PBE predicts that InTlCs$_2$I$_4$ (No. 10) has an atomic volume of 52.2 A^3/atom.

MACE-MPA-0 (machine-learned potential) predicts that HgSr (No. 166) has an atomic volume of 32.8 A^3/atom. As measured, HgSr (Pm-3m) has a volume of 30.93 Å³/atom (diffraction).

PET-OMat-S (machine-learned potential) predicts that ordered AlP$_{0.5}$As$_{0.5}$ (No. 160) has an atomic volume of 22.2 A^3/atom.

MACE-MPA-0 (machine-learned potential) gives paraelectric TaLiO$_3$ an atomic volume of 11.0 A^3/atom. In experiments on TaLiO3 (R3c), the volume is 10.57 Å³/atom (293 K, diffraction).

PET-OMAD-S (machine-learned potential) gives ordered RuGe$_{0.5}$Si$_{0.5}$ (No. 4) an atomic volume of 13.5 A^3/atom.

rev-vdW-DF2 predicts that Mo3ReS5Se3 (Pm) has an atomic volume of 18.8 A^3/atom.

optB88-vdW predicts that K4Bi2O5 (Amm2) has an atomic volume of 22.1 A^3/atom.

PET-OMAD-S (machine-learned potential) gives ordered CuCl$_{0.5}$Br$_{0.5}$ (No. 26) an atomic volume of 20.1 A^3/atom.

PET-OMat-S (machine-learned potential) gives Heusler Co$_2$FeGe (No. 225) an atomic volume of 11.8 A^3/atom.

SevenNet-0+D3(BJ) (machine-learned potential) gives ordered Ga$_{0.5}$Al$_{0.5}$Sb (No. 8) an atomic volume of 29.0 A^3/atom.

r2SCAN gives Al$_2$Ga$_2$N$_2$AsP (No. 3) an atomic volume of 15.6 A^3/atom.

PBE predicts that Al$_9$Ta$_2$Ti (No. 69) has an atomic volume of 15.9 A^3/atom.